Computed values

zinc blende SiGe, (110)-oriented surface, H-terminated 9.8 Å slab / HSE06@PBE / VBM depth below vacuum 4.83 eV
CuMnSb (space group #119), Bi_Sb defect, substituted fraction x = 1/8 / DFT-r2SCAN / density of states within about 0.4 eV of the Fermi energy 0.192 states/eV per atom / net magnetic moment of the simulation cell (spin only) 0.013 μB / largest atomic spin magnetic moment 4.170 μB
LaY4N5 (space group #166), (11-20)-oriented surface, 3.5 Å thick / r2SCAN+rVV10 / E_surf 1.69 J/m2
trigonal Te (space group P3121) / PET-MAD-S 1.6 (machine-learned potential) (remark: doubtful: it relaxed to a cell whose proportions differ from the given one's by over 8%) / volume 36.5 A^3/atom [measured: volume 33.94 Å³/atom (diffraction)]
Mg3ZnSO3 (space group #38) / DFT-PBEsol (remark: doubtful: the cell and its end members may not have kept one structure) / enthalpy of mixing ΔH_mix from the Cmmm end members Mg3ZnO4 and Mg3ZnS4 190.8 meV/atom
GaAl3O6 (space group #146) / DFT-PBEsol (remark: doubtful: it includes the strain energy of another functional's geometry) / enthalpy of formation -2.77 eV atom⁻¹
CdZn3Te4 (space group Pm) / DFT-r2SCAN / lattice constant a 7.229 Å / cell length b 4.381 Å / unit-cell edge length c 7.621 Å / β (conventional cell) 90.03 degrees
Co2GeSi (space group #4), (001)-oriented surface, 4.5 Å thick / DFT-r2SCAN / E_surf 1.96 J/m2
TiVO4 (space group #31) / DFT-PBE / density of states within about 0.4 eV of the Fermi energy 0.340 states/eV per atom / spin polarisation near the Fermi level 93.02 % / largest atomic spin magnetic moment 0.788 μB
nickeline (NiAs), (11-20)-oriented surface, 3.6 Å thick / DFT-PBE / density of states within about 0.4 eV of the Fermi energy 0.546 states/eV per atom
CaLi2 (space group #139) / MACE-MPA-0 (machine-learned potential) / enthalpy of formation 0.01 eV atom⁻¹ [measured: CaLi2 (P63/mmc): formation enthalpy -8.1 kJ/mol (by solution calorimetry)]
Ga2AlP3, (010) film, about 12 Å thick ({110} on the underlying cubic axes), with N for the outermost P / DFT-PBE / VBM depth below vacuum 4.95 eV
WSSe (space group #164), 2D form, 3-layer / PBE+D3(BJ) (remark: doubtful) / EA 4.27 eV
CaCuP (space group #194), (11-20)-oriented surface, 8.0 Å thick / DFT-r2SCAN / EA 2.69 eV
CdO (space group #225), (001)-oriented surface, 9.4 Å thick / r2SCAN+rVV10 / theoretical band gap E_g 0.28 eV [measured: bulk CdO (rock-salt, Fm-3m): band gap 0.8 eV (298 K, indirect)]
GeSiC2 (space group #156) / DFT-HSE06 / theoretical maximum gap around the Fermi energy 2.590 eV / theoretical energy gap between occupied and unoccupied states 2.590 eV
Sb4AsTe4Br, neutral V_Sb defect (site 4 of 4) in a sheet, relative to the pure elements, supercell of 20 atoms / DFT-PBE (remark: doubtful: it includes the strain energy of another functional's geometry) / formation enthalpy 1.02 eV
Zn2STe (space group #156), (11-20)-oriented surface, 8.1 Å thick / DFT-PBEsol / average nearest-neighbor distance ⟨d_NN⟩ 2.354 Å / geometric slab thickness excluding atomic radii 6.999 Å / minimum distance between any two atoms 2.246 Å
Al3As3N8 (space group #6), neutral As_i defect, supercell size: 28 atoms / DFT-PBE / density of states within about 0.4 eV of the Fermi energy 0.076 states/eV per atom
Bi2In2As3Br3 (space group #8), 2D form, number of layers: 1 / HSE06@PBE / theoretical band gap E_g 0.83 eV
Ti2Zr3Al (space group #155), neutral Ti_Zr defect, supercell size: 24 atoms / DFT-PBEsol / density of states within about 0.4 eV of the Fermi energy 1.212 states/eV per atom
Ge2Si3 (space group #12), (001)-oriented surface, H-terminated 10.6 Å slab / DFT-PBEsol / surface energy referenced to the bulk and molecular H2 0.509 J/m2
Lu2Al2GeSi (space group #44), (100)-oriented surface, 4.0 Å thick / RPBE+D3 / workfunction 3.65 eV
In2GaAl2Sb5 (space group Cm), neutral Sb vacancy (next to 1 Al and 3 Ga), 30-atom cell, from the pure elements / DFT-PBE (remark: doubtful) / formation enthalpy 2.76 eV